When PtPdGe2 (space group No. 31) (at p = 5 GPa) is calculated with PBE, the lattice constant a is 3.640 Å, the lattice constant b is 5.756 Å, the lattice constant c is 6.163 Å, the density is 11.49 g/cm³, the mean distance to the nearest neighbour is 2.498 Å and the shortest distance from Pd to its first shell of neighbours is 2.493 Å.

When NbNi3 (space group Pm-3m) (at 7.5 GPa) is calculated with PBEsol, the lattice constant a is 3.596 Å, the density is 9.604 g/cm³, the mean distance to the nearest neighbour is 2.543 Å and the mean distance from the Ni site to its 12 nearest neighbours is 2.543 Å.

When tetragonal TlSe (space group I4/mcm) is calculated with r2SCAN, the lattice constant a is 8.146 Å, the lattice constant c is 7.084 Å, the density is 8.007 g/cm³, the mean distance to the nearest neighbour is 2.897 Å and the shortest distance from Tl to another atom is 2.701 Å. Experiment gives it a = 8.02, c = 7 Å and a density of 8.15 g/cm³ (tetragonal).

We ran PBEsol on GaBP2 (space group No. 156) and found that its lattice constant a is 3.488 Å, its lattice constant c is 5.907 Å, its density is 3.801 g/cm³ and its mean distance to the nearest neighbour is 2.074 Å.

When WCrCN (space group No. 119) (at p = 6 GPa) is calculated with PBEsol, the lattice constant a is 4.187 Å, the lattice constant c is 8.409 Å, the density is 11.80 g/cm³, the mean distance to the nearest neighbour is 2.051 Å, the shortest distance from C to its first shell of neighbours is 2.036 Å and the longest distance from C to its first shell of neighbours is 2.169 Å.

We ran PBEsol on InBPAs (space group No. 160) and found that its lattice constant a is 3.738 Å, its lattice constant c is 19.01 Å, its density is 5.014 g/cm³ and its mean distance to the nearest neighbour is 2.141 Å.

We ran r2SCAN on Ba3Al2Si2 (space group Immm) (+1% biaxial strain in the (001) plane) and found that its lattice constant a is 4.349 Å, its lattice constant b is 5.192 Å, its lattice constant c is 19.83 Å, its density is 3.873 g/cm³, its mean distance to the nearest neighbour is 2.984 Å and its shortest distance from Al to its first shell of neighbours is 2.560 Å. When Ba3Al2Si2 (Immm) is measured, a = 4.204, b = 5.081, c = 19.57 Å (diffraction, on the paper's own axes).

We ran PBEsol on Sn2Si3Ge5 (space group I-4m2) (+1.2% biaxial strain in the (001) plane) and found that its lattice constant a is 4.119 Å, its lattice constant c is 28.56 Å, its density is 4.693 g/cm³, its mean distance to the nearest neighbour is 2.475 Å, its shortest distance from Si to its first shell of neighbours is 2.441 Å and its longest distance from Si to its first shell of neighbours is 2.450 Å.

When Mg3CdZn4O8 (space group Pm) is calculated with PBEsol, the lattice constant a is 5.660 Å, the lattice constant b is 3.265 Å, the lattice constant c is 10.87 Å, the density is 4.825 g/cm³, the mean distance to the nearest neighbour is 1.979 Å and the β of the conventional cell is 99.99 °.

When TiSiO4 (space group No. 109) (at p = 3 GPa) is calculated with PBE, the lattice constant a is 6.212 Å, the lattice constant c is 5.741 Å, the density is 4.197 g/cm³, the mean distance to the nearest neighbour is 1.798 Å, the shortest distance from O to its first shell of neighbours is 1.749 Å and the longest distance from O to its first shell of neighbours is 1.977 Å.

We ran PBE on Sc2SeTe2 (space group No. 187) (biaxially strained by -1% in the (0001) plane) and found that its lattice constant a is 4.319 Å, its lattice constant c is 9.381 Å, its density is 4.646 g/cm³, its mean distance to the nearest neighbour is 2.793 Å, its shortest distance from Sc to its first shell of neighbours is 2.494 Å and its longest distance from Sc to its first shell of neighbours is 3.027 Å.

When Al6NP3Sb2 (space group No. 156) (at p = 4.5 GPa) is calculated with r2SCAN, the lattice constant a is 3.833 Å, the lattice constant c is 19.14 Å, the density is 3.493 g/cm³, the mean distance to the nearest neighbour is 2.287 Å, the shortest distance from Sb to its first shell of neighbours is 2.516 Å and the longest distance from Sb to its first shell of neighbours is 2.617 Å.

When orthorhombic perovskite GdGaO3 is calculated with PBE+U, the lattice constant a is 5.632 Å, the lattice constant b is 7.710 Å and the lattice constant c is 5.378 Å. Measurements on GdGaO3 (Pnma) find a = 5.537 Å (295 K, diffraction, on the paper's own axes).

We ran PBE+D3(BJ) on Mg2CaHgO4 (space group No. 160) and found that its lattice constant a is 3.192 Å, its lattice constant c is 31.87 Å, its density is 6.260 g/cm³, its mean distance to the nearest neighbour is 2.229 Å, its shortest distance from O to its first shell of neighbours is 2.133 Å and its longest distance from O to its first shell of neighbours is 2.428 Å.

We ran PBEsol on Mg2In3As3 (space group No. 99) and found that its lattice constant a is 4.367 Å, its lattice constant c is 9.015 Å, its density is 5.966 g/cm³ and its mean distance to the nearest neighbour is 2.935 Å.

We ran PBE on Hf3Zr4Sn (space group Pmm2) (+4.5% uniaxial strain along [001]) and found that its lattice constant a is 3.180 Å, its lattice constant b is 10.09 Å, its lattice constant c is 5.786 Å, its density is 9.117 g/cm³, its mean distance to the nearest neighbour is 3.124 Å and its shortest distance from Hf to its first shell of neighbours is 3.116 Å.